Computed values

- Hf2ZnGa3 (R-3m): r²SCAN density of states within about 0.2 eV of the Fermi level 0.366 states/eV per atom, Drude plasma energy (mean over directions) 3.196 eV, Drude plasma energy (in the basal plane) 3.301 eV, Drude plasma energy (along c) 2.974 eV, resistivity times mean free path, ρλ (mean over directions) 21.73 10⁻¹⁶ Ω m², resistivity times mean free path, ρλ (in the basal plane) 20.64 10⁻¹⁶ Ω m²
- In2SnPb (I-4m2), under uniaxial strain of +1% in the [010] direction: r²SCAN density of states within about 0.2 eV of the Fermi level 0.519 states/eV per atom, energy relative to the unstrained cell 0.204 meV/atom, uniaxial stress, positive in tension 0.227 GPa
- rhombohedral LaFeO3 (R-3c): r²SCAN+rVV10 density of states within about 0.2 eV of the Fermi level 0.212 states/eV per atom, spin polarisation near the Fermi level -17.22 %, largest spin moment on one atom 4.010 μB; vs experiment: LaFeO3 (orthorhombic perovskite, Pnma): ordered moment = 4.6 μB (for Fe)
- NiPtCu8 (P4/m), under biaxial strain of +1.6% in the (001) plane: r²SCAN+rVV10+SOC (remark: doubtful) density of states within about 0.2 eV of the Fermi level 0.426 states/eV per atom
- CaZr2Ag2 (I4/mmm), at the lattice parameters of CaZr2Pt2: HISS density of states within about 0.2 eV of the Fermi level 1.076 states/eV per atom
- SrTiGe (P4/nmm), on the lattice of SrMnGe: AM05 density of states within about 0.2 eV of the Fermi level 1.242 states/eV per atom, spin polarisation near the Fermi level -12.28 %, largest spin moment on one atom 0.363 μB
- Nb3Ge5As (C2): PBEsol density of states within about 0.2 eV of the Fermi level 0.352 states/eV per atom
- TiAuIn2 (P4/mmm), under uniaxial strain of -3.6% in the [001] direction: optB88-vdW density of states within about 0.2 eV of the Fermi level 0.566 states/eV per atom, mean Fermi velocity 4.032 10⁵ m/s, energy relative to the unstrained cell 6.687 meV/atom, uniaxial stress, positive in tension -2.709 GPa
- Co4Al3Ge (P4/mmm), -3% biaxial strain in the (001) plane: optB86b-vdW density of states within about 0.2 eV of the Fermi level 0.557 states/eV per atom, spin polarisation near the Fermi level 0.75 %, largest spin moment on one atom 0.338 μB
- TiTa2Mo (Fm-3m), at the lattice parameters of TiV2Mo: optB88-vdW density of states within about 0.2 eV of the Fermi level 1.221 states/eV per atom, mean Fermi velocity 5.396 10⁵ m/s
- Hf4PdZn (Cmmm): HISS density of states within about 0.2 eV of the Fermi level 0.287 states/eV per atom
- V2RhC (R-3m): HSE06 density of states within about 0.2 eV of the Fermi level 0.573 states/eV per atom, mean Fermi velocity 4.146 10⁵ m/s
- Fe4Ir (I4/m): PBEsol density of states within about 0.2 eV of the Fermi level 0.956 states/eV per atom, spin polarisation near the Fermi level 2.88 %, shear modulus (Hill average) 104.2 GPa, Young's modulus (Hill average) 268.4 GPa, elastic constant C11 347.2 GPa, elastic constant C12 128.5 GPa
- Zn3Ir (I4/mmm), on the lattice of Zn3Al: WC density of states within about 0.2 eV of the Fermi level 0.396 states/eV per atom, mean Fermi velocity 6.604 10⁵ m/s
- TiWVC3 (P3m1), under biaxial strain of -1% in the (10-10) plane: PBEsol+SOC density of states within about 0.2 eV of the Fermi level 0.471 states/eV per atom
- NiAu2Sn2 (P-6m2): MS2 density of states within about 0.2 eV of the Fermi level 0.349 states/eV per atom
- AlB2-type ZrB2, biaxially strained by +1% in the (10-10) plane, cell otherwise fixed: MS1 density of states within about 0.2 eV of the Fermi level 0.102 states/eV per atom, energy relative to the unstrained cell 3.733 meV/atom, mean in-plane stress, positive in tension 5.978 GPa
- Sc2HfZnN (P4/mmm), at the lattice parameters of Sc2TiZnN: LDA density of states within about 0.2 eV of the Fermi level 0.400 states/eV per atom
- LaRu2SiP (I4mm): PBEsol density of states within about 0.2 eV of the Fermi level 0.442 states/eV per atom, Drude plasma energy (mean over directions) 4.129 eV, Drude plasma energy (in the basal plane) 3.289 eV, Drude plasma energy (along c) 5.431 eV, resistivity times mean free path, ρλ (mean over directions) 15.12 10⁻¹⁶ Ω m², resistivity times mean free path, ρλ (in the basal plane) 22.62 10⁻¹⁶ Ω m²
- BAlNP (Pmc21): LDA density of states within about 0.2 eV of the Fermi level 0.202 states/eV per atom
- Ru3CuAl2 (P3m1), at the lattice parameters of Ag3CuAl2: r²SCAN-L density of states within about 0.2 eV of the Fermi level 0.967 states/eV per atom
- Ga2SbS4 (I4/m), biaxially strained by +2.4% in the (001) plane, cell otherwise fixed: PBEsol (remark: doubtful: a missing or small moment may come from starting with too little spin, or none) density of states within about 0.2 eV of the Fermi level 0.631 states/eV per atom
- NbP (Pnma): PBEsol density of states within about 0.2 eV of the Fermi level 0.387 states/eV per atom
- YPdHgGe2 (I-4m2), at the lattice parameters of YPdZnGe2: PBEsol density of states within about 0.2 eV of the Fermi level 0.206 states/eV per atom
- LaScS2 (R3m): AM05 density of states within about 0.2 eV of the Fermi level 0.348 states/eV per atom
- TiNbIr6 (P4/mmm): HSE06 density of states within about 0.2 eV of the Fermi level 0.320 states/eV per atom
- MnNi2Zn4 (R-3m): r²SCAN+rVV10 density of states within about 0.2 eV of the Fermi level 0.444 states/eV per atom, spin polarisation near the Fermi level -24.86 %, largest spin moment on one atom 3.843 μB
- hexagonal FeGe (P6/mmm), -3.6% uniaxial strain along [1-100]: PBEsol+SOC density of states within about 0.2 eV of the Fermi level 0.812 states/eV per atom, largest spin moment on one atom 1.633 μB, largest orbital moment on one atom, in size 0.048 μB; vs experiment: unstrained FeGe (hexagonal, P6/mmm): ordered moment = 1.67 μB (for Fe, 4.2 K)
- Au4InSn3 (Pmm2), on the lattice of Au4AgSn3: WC density of states within about 0.2 eV of the Fermi level 0.324 states/eV per atom
- EuZnSi (P63/mmc): HISS density of states within about 0.2 eV of the Fermi level 0.117 states/eV per atom, spin polarisation near the Fermi level 81.50 %, largest spin moment on one atom 6.984 μB
- PdAg5 (Cmmm), biaxially strained by +2.4% in the (100) plane, cell otherwise fixed: r²SCAN density of states within about 0.2 eV of the Fermi level 0.248 states/eV per atom, energy relative to the unstrained cell 13.43 meV/atom, mean in-plane stress, positive in tension 4.998 GPa
- CrFe4Pt (F-43m): HSEsol density of states within about 0.2 eV of the Fermi level 0.220 states/eV per atom, spin polarisation near the Fermi level 18.54 %, largest spin moment on one atom 3.735 μB